Computed values

Crystal & Symmetry & System & Method & Remark & Calculated Eg (direct) [eV] & experimental value \\
\hline
tetragonal GeSi4C5 & #82 & - & r2SCAN & - & 2.435 & - \\
Ge4S2SeTe & - & ultrathin sheet & LDA (VWN) & - & 0.925 & - \\
GaAlPAs & R3m & +1% biaxial strain in the (11-20) plane, other dimensions held & rSCAN & - & 1.652 & - \\
cubic ruthenium monosilicide & #198 & lattice fixed to that of CoSi & PBE & - & 0.264 & - \\
CaRh2O4 & Fd-3m & - & HSE06@PBE & - & 3.046 & - \\
GeSiO4 & P321 & - & HSE06@PBE & - & 5.916 & - \\
rock-salt NaF & Fm-3m & +2% uniaxial strain along [110] & PBE0@PBE & - & 8.936 & unstrained NaF (Fm-3m): band gap = 11.0 eV \\
tetragonal lanthanum vanadate & - & biaxially strained by +3% in the (100) plane, cell otherwise fixed & TPSS & - & 3.184 & - \\
CaLuNH2 & P-6m2 & - & PBE0 & doubtful: the step to a band edge, which was taken from another method's bands, may not hold here & 1.615 & - \\
orthorhombic Sc4GaN5 & #71 & - & HSE03 & - & 1.716 & - \\
CsKNiF6 & F-43m & - & SCAN & - & 2.817 & - \\
trigonal In2AlN3 & #164 & - & PBE & - & 0.949 & - \\
tetragonal HfZr3O8 & #121 & - & PBE & - & 4.267 & - \\
lonsdaleite (carbon) & - & biaxially strained by +0.8% in the (0001) plane & GW (G0W0@PBE) & - & 6.513 & unstrained C (diamond, Fd-3m): smallest direct gap = 7.3 eV (Γ25'v to Γ15c) \\
rhombohedral Al5PAs4 & #160 & - & GW (G0W0@PBE) & - & 2.885 & - \\
orthorhombic Cd3HgS2Se2 & #25 & - & HSE06@PBE & - & 1.076 & - \\
monoclinic Mo4S3Se4Te & #6 & +1% strain along the [010] axis, no transverse cell relaxation & HSE06@PBE & - & 1.600 & - \\
tetragonal InY2AlN4 & #115 & - & HSE06@PBE & - & 1.817 & - \\
fluorite calcium fluoride & - & - & PBE0 & - & 10.21 & smallest direct gap = 11.7 eV (fluorite, single crystal, Γ15-Γ1 interband transition, above exciton peak, reflection spectra) \\
BaBeS2 & P3m1 & - & HSE03 & - & 2.776 & - \\
monoclinic ZrO2 & P21/c & +1.5% biaxial strain in the (001) plane & PBE & - & 3.636 & unstrained ZrO2 (monoclinic, P21/c): smallest direct gap = 5.3 eV (electron energy loss spectroscopy) \\
orthorhombic Ga3Al2B3N8 & #25 & - & rev-vdW-DF2 & - & 1.860 & - \\
rhombohedral MgZn4O5 & #160 & biaxially strained by +2% in the (10-10) plane, cell otherwise fixed & PBEsol & - & 0.795 & Zn0.8Mg0.2O (alloy, Fm-3m): smallest direct gap = 4.73 eV (film, abstract says band gap) \\
TiSiC2 & R3m & - & PBEsol & - & 1.356 & - \\